Calculations on ordered ZrS0.5Se1.5 [C2] (on the lattice of Sn2SSe3) with HSE06@PBE yield a calculated E_g^dir of 2.619 eV.
Calculations on 3R-GaSe (-0.75% biaxial strain in the (0001) plane) with rVV10 yield a calculated E_g^dir of 0.471 eV. Experiment gives unstrained GaSe (R3m) a band gap of 2.1 eV (Photoluminescence).